## wurtzite ZnS [P63mc]
vdW-DF2 results
bulk modulus K: 58 GPa
expt.: bulk modulus = 76 GPa (single crystal)

## rhombohedral titanous fluoride
optB88-vdW results
lattice parameter along the a axis: 5.383 angstrom
unit-cell edge length c: 13.662 angstrom
expt.: a = 5.44, c = 13.61 Å (VF3 type)

## monoclinic HfO2 [P21/c]
r²SCAN results
volume: 11.4 A^3/atom
expt.: volume = 11.53 Å³/atom (diffraction)

## zirconium trisulphide (ZrS<sub>3</sub>) [P2<sub>1</sub>/m]
revPBE+D3 results
remark: without LO-TO splitting
highest optical phonon frequency at Γ: 512 cm⁻¹
expt.: highest zone-centre phonon = 530 cm⁻¹ (Raman)

## CsPbI<sub>2</sub>Br [Pnma]
BEEF-vdW results
formation energy from the elements: -1.18 eV atom⁻¹

## pyrite-type zinc disulfide
SCAN results
lattice parameter along the a axis: 5.937 angstrom
expt.: a = 5.954 Å (pyrite, synthesized under high pressure)

## indium monophosphide (InP)
MS2 results
lattice parameter along the a axis: 5.905 angstrom
expt.: a = 5.87 Å (cubic, single crystal)

## indium trichloride (InCl<sub>3</sub>) [C2/m]
MS2 results
lattice parameter along the a axis: 6.482 angstrom
unit-cell edge length b: 11.220 angstrom
unit-cell edge length c: 6.691 angstrom
β: 108.04 deg
expt.: a = 6.415, b = 11.09, c = 6.292 Å (229.99 K, X-ray diffraction, on the paper's own axes)

## Ni3Ti-type HfPd<sub>3</sub>
r2SCANh results
volume: 15.7 A^3/atom
expt.: volume = 15.57 Å³/atom (diffraction)

## manganosite (manganous oxide)
r2SCANh results
calculated minimum direct band gap: 3.37 eV

## C15 LuRh<sub>2</sub>
r²SCAN results
lattice parameter along the a axis: 7.421 angstrom
expt.: a = 7.412 Å (C15 Cu2Mg type)

## cubic cobaltosic oxide
PBE results
remark: without LO-TO splitting
highest optical phonon frequency at Γ: 619 cm⁻¹
expt.: highest zone-centre phonon = 697 cm⁻¹ (spinel, powder, Raman)